First-principles data

According to r²SCAN+rVV10, BrScSe (Pmmn) has a formation enthalpy of -1.96 eV per atom. At the DFT (r2SCAN) level, Zn3WN4 (Pmn21) shows a formation enthalpy of -0.42 eV per atom. At the DFT (r2SCAN) level, Heusler Co2MnSi shows a formation enthalpy of -0.49 eV per atom. In experiments on it, the formation enthalpy is -169.6 kJ/mol, or -0.4394 eV/atom (powder, 298 K, high-temperature direct synthesis calorimetry). At the DFT (r2SCAN) level, vanadium tungsten oxide (VWO4) (Cmmm) shows a formation enthalpy of -2.40 eV per atom. According to DFT (r2SCAN), a random alloy of Co0.733Rh0.267Al (Pm-3m) has a formation enthalpy of -0.69 eV per atom. According to r²SCAN+rVV10, the Ca-Ir-Zn compound Ca2IrZn (R3m) has a formation enthalpy of -0.32 eV per atom. At the r²SCAN+rVV10 level, the Ba-Cu-Ag compound Ba2CuAg (R3m) shows a formation enthalpy of -0.10 eV per atom. At the DFT (r2SCAN) level, a randomly mixed alloy of Zr0.95Ce0.05O2 (P21/c) shows a formation enthalpy of -3.73 eV per atom. At the DFT (r2SCAN) level, a randomly mixed alloy of SrSi0.75Ge0.25O3 (C2/c) shows a formation enthalpy of -3.08 eV per atom. According to DFT (r2SCAN), CdMo6S8 (R-3) has a formation enthalpy of -0.79 eV per atom. At the DFT (r2SCAN) level, Magnéli phase O9V5 shows a formation enthalpy of -2.67 eV per atom. When it is measured, the formation enthalpy is -3393 kJ/mol (powder, 298.15 K, combustion calorimetry). According to r²SCAN+rVV10, PtTe (R-3m) has a formation enthalpy of -0.37 eV per atom. At the r²SCAN+U level, ZrW4O12 (I4/mmm) shows a formation enthalpy of -2.32 eV per atom. According to DFT (r2SCAN), GeHMnNd (P4/nmm) has a formation enthalpy of -0.74 eV per atom. At the DFT (r2SCAN) level, a random alloy of Ca0.125Sr0.875SiO3 (P-1) shows a formation enthalpy of -3.25 eV per atom. At the DFT (r2SCAN) level, a randomly mixed alloy of ZnO0.969S0.031 (F-43m) shows a formation enthalpy of -1.60 eV per atom. According to r²SCAN+U, CoF2 (P42/mnm) has a formation enthalpy of -2.36 eV per atom. Experimentally, it has a formation enthalpy of -692 kJ/mol (single crystal, 298 K). At the DFT (r2SCAN) level, gallium niobium oxide (Ga4NbO8) (C2/m) shows a formation enthalpy of -2.23 eV per atom. At the DFT (r2SCAN) level, gadolinium bismuth oxide (Gd3BiO7) (P-1) shows a formation enthalpy of -2.91 eV per atom. According to r²SCAN+rVV10, a randomly mixed alloy of Bi1.75Fe0.25S3 (P1) (remark: The cell didn't keep the structure that is given, since its atoms moved up to 1.2 Å from their sites, so its values are those of a distorted form) has a formation enthalpy of -0.41 eV per atom. At the r²SCAN+rVV10 level, strontium cobalt germanide (SrCoGe) (P4/nmm) shows a formation enthalpy of -0.36 eV per atom. At the DFT (r2SCAN) level, a randomly mixed alloy of Hf2Ge0.5Ga0.5 (I4/mcm) shows a formation enthalpy of -0.60 eV per atom. According to r²SCAN+U, a randomly mixed alloy of V0.5Ir0.5O2 (P42/mnm) has a formation enthalpy of -1.74 eV per atom. According to r²SCAN+U, Ni3Sb4O6F6 (I-43m) has a formation enthalpy of -1.90 eV per atom.